{"compound": "ordered Ga0.5Al1.5O3", "space_group": "Cm", "experiment": "Ga0.5Al1.5O3 (alloy, R-3c): band gap = 7.88 eV (film, XPS energy-loss onset)", "method": "PW91", "calculated lowest direct band-gap energy E_dir [eV]": 3.737}
{"compound": "Pd5CuSn2", "space_group": "Pmm2", "method": "DFT (PBEsol)", "density of states N(E) averaged over approximately E_F ± 0.2 eV [states/eV per atom]": 0.377}
{"compound": "Al3PAsSb", "space_group": "P3m1", "method": "DFT (PBE)", "harmonic mean of the directional hole effective masses [m_0]": 0.244}
{"compound": "InSbTeSe", "space_group": "Ima2", "method": "SevenNet-l3i5 (machine-learned potential)", "remark": "without LO-TO splitting", "highest phonon wavenumber at q = 0 (without LO–TO splitting) [1/cm]": 144}